Benchmark for SmMn6Sn6 (P6/mmm)

Lattice constant c
- calculated, DFT-PBE: 9.01 Å
- lab: 9.044 Å (powder XRD refinement)

Lattice constant a
- calculated, DFT-PBE: 5.472 Å
- lab: 5.549 Å (powder XRD refinement)